Simulation summary

Formula  Symmetry  Case  Functional  Remark  Result  measured
tetragonal HfGeTe  P4/nmm  -  r²SCAN+rVV10  -  298 K rms displacement ⟨u_c²⟩^(1/2) of hafnium atoms 0.065 angstrom; square root of the mean-square displacement (MSD) of Hf along an axis normal to c at 298 K 0.066 angstrom; 298 K rms displacement ⟨u_c²⟩^(1/2) of germanium atoms 0.070 angstrom; square root of the mean-square displacement (MSD) of Ge along an axis normal to c at 298 K 0.076 angstrom; 298 K rms displacement ⟨u_c²⟩^(1/2) of tellurium atoms 0.071 angstrom; square root of the mean-square displacement (MSD) of Te along an axis normal to c at 298 K 0.067 angstrom  -
PbCrO4  P21/c  -  r2SCAN  without LO-TO splitting  maximum zone-center phonon frequency (no LO-TO splitting) 925 cm^-1  highest zone-centre phonon = 879 cm⁻¹ (295 K, Raman scattering)
orthorhombic Zr₄BN  Imma  -  r2SCAN  -  TCR at 300 K 0.40 % per K; ρ(77 K) 3.8 μΩ·cm; lowest 8 nm nanowire resistivity among the three axes at 300 K 56 μΩ·cm; current-weighted average electron MFP ⟨ℓ⟩ at 300 K 9.1 nm; Drude scattering time τ at 300 K 22 fs; electronic part of the thermal conductivity at 300 K derived from the electrical resistivity via the W–F law 23 W/(m K)  -
rhombohedral Sc₃MoO₆  R-3  -  HSE06  -  ion-clamped dielectric constant 4.36; refr. index 2.09; birefringence magnitude 0.011; reflectivity below the band gap 0.124; electronic polarisability 15.2 Å³ per formula unit  -
tetragonal Ba₂CuSi₂O₇  P-42₁m  Cu 2p3/2 core level  HSE06  -  binding energy EB (E_VBM = 0) 928.76 eV  -
tetragonal CuZn₂MnS₄  I-42m  T = 300 K  r2SCAN  -  phonon frequency at 50% of cumulative κ_lat (grain size 100 nm) 61 cm^-1; phonon frequency at 90% of cumulative κ_lat (grain size 100 nm) 125 cm^-1  -
monoclinic Sc₂RuSi₂  C2/m  -  r2SCAN  -  average on-site IFC (Sc) 110 N/m; average on-site IFC (Ru) 231 N/m; average on-site IFC (Si) 175 N/m  -
tetragonal Nb₅Ga₃  I4/mcm  -  r2SCAN  -  lattice vibrational free energy at 50 K 33 meV atom⁻¹; lattice vibrational free energy at 100 K 30 meV atom⁻¹; lattice vibrational free energy at 200 K 14 meV atom⁻¹; lattice vibrational free energy at 298 K -14 meV atom⁻¹; lattice vibrational free energy at 600 K -140 meV atom⁻¹; lattice vibrational free energy at 1000 K -367 meV atom⁻¹  -
Fe2TaTe3  P21/m  at 300 K  r²SCAN+rVV10  -  median group velocity vg of the heat carriers in the direction of maximum thermal conductivity 1.3 km s⁻¹; median heat-carrier lifetime in the most thermally conductive direction 15 ps  -
orthorhombic TiGeTe₄  Cmc2₁  -  r²SCAN+rVV10 and r²SCAN  signs depend on the cell's orientation  piezoelectric stress coefficient e15 0.20 C/m²; piezoelectric stress coefficient e24 0.27 C/m²; piezoelectric stress coefficient e31 -0.04 C/m²; piezoelectric stress coefficient e32 0.24 C/m²; piezoelectric stress coefficient e33 0.17 C/m²  -
monoclinic BaGaTaO₅  C2/c  -  r2SCAN  -  mean phonon frequency ⟨ω⟩ for Ba atoms 112 cm^-1; mean phonon frequency ⟨ω⟩ for Ga atoms 250 cm^-1; mean phonon frequency ⟨ω⟩ for Ta atoms 179 cm^-1; mean phonon frequency ⟨ω⟩ for O atoms 436 cm^-1  -
Ti2Pt2InSb  I-42d  -  r2SCAN  -  highest polar longitudinal optical phonon frequency 263 cm^-1  -
monoclinic Ti₃SnO₇  P2₁/m  free holes  r²SCAN + SOC  -  thermoelectric power (TEP) at 900 K with doping of 1e+18 per cubic centimetre 779 μV K⁻¹; thermoelectric power (TEP) at 900 K with doping of 1e+19 per cubic centimetre 583 μV K⁻¹; thermoelectric power (TEP) at 900 K with doping of 1e+20 per cubic centimetre 385 μV K⁻¹; thermoelectric power (TEP) at 900 K with doping of 1e+21 per cubic centimetre 186 μV K⁻¹  -
kalicinite (potassium bicarbonate)  -  -  r²SCAN+rVV10 and r²SCAN  -  position of the strongest Raman peak 2738 cm^-1; percent of the area under the Raman spectrum due to the strongest band 30; Raman efficiency of the strongest peak 60 ×10⁻⁹ per cm per sr; combined scattering efficiency of all Raman-active modes 200 ×10⁻⁹ per cm per sr; directionally averaged high-frequency permittivity 2.24  -
2H-copper scandium oxide  -  -  r2SCAN  -  constant-volume specific heat (Cv, 298 K) 0.556 kJ/(kg K)  -
trigonal Sr₃Ga₃Ge₂SbO₁₄  P321  -  r2SCAN  -  highest linear electro-optical (Pockels) coefficient 1.10 pm/V; maximum electro-optic figure of merit n³r 6.36 pm/V; max. EO figure of merit n³r/εr (εr parallel to the field) 0.59 pm/V  -
Ba2Sr(AsO4)2  R-3m  -  r2SCAN  has imaginary modes  most negative phonon frequency -56 cm^-1; phonon cutoff frequency 932 cm^-1; maximum ωLO(Γ) 932 cm^-1  -
orthorhombic CaPdAl  Pbcm  -  r2SCAN  -  Tc (μ* = 0.10) 0.00 K; Tc (μ* = 0.16) 0.00 K  -
monoclinic BiAlS₃  P2₁/c  electrons in the conduction band  r²SCAN + SOC  -  thermoelectric power (TEP) at 900 K with doping of 1e+18 per cubic centimetre -749 μV K⁻¹; thermoelectric power (TEP) at 900 K with doping of 1e+19 per cubic centimetre -550 μV K⁻¹; thermoelectric power (TEP) at 900 K with doping of 1e+20 per cubic centimetre -352 μV K⁻¹; thermoelectric power (TEP) at 900 K with doping of 1e+21 per cubic centimetre -152 μV K⁻¹  -
rhombohedral magnesium sulfide  R3m  electrons in the conduction band  HSE06 + SOC  -  thermoelectric power (TEP) at 300 K with doping of 1e+20 per cubic centimetre -39 μV K⁻¹  -
orthorhombic Ba₃SrS₄  Cmmm  -  HSE06  -  ion-clamped dielectric constant 4.28; refr. index 2.07; birefringence magnitude 0.001; reflectivity below the band gap 0.121; electronic polarisability 31.2 Å³ per formula unit  -
monoclinic tellurium dioxide  C2  -  r2SCAN  -  maximum longitudinal piezoelectric stress coefficient 2.68 C/m²; effective d33 along the optimum direction 82.5 pC/N; largest piezoelectric shear constant d 202 pC/N; hydrostatic piezoelectric strain coefficient (magnitude) 38.0 pC/N; maximum longitudinal piezoelectric voltage coefficient 314 mV m/N; max. thickness-mode k² 50.4 %  -
triclinic CuSO₄·H₂O  P-1  -  r2SCAN  -  NN H–O separation 0.98 angstrom; NN S–O separation 1.46 angstrom; NN Cu–O separation 1.94 angstrom  -
ZrCuSiAs-type LaZnAsO  -  electrons in the conduction band  HSE06 + SOC  -  thermoelectric power (TEP) at 600 K with doping of 1e+18 per cubic centimetre -438 μV K⁻¹; thermoelectric power (TEP) at 600 K with doping of 1e+19 per cubic centimetre -246 μV K⁻¹; thermoelectric power (TEP) at 600 K with doping of 1e+20 per cubic centimetre -97 μV K⁻¹  -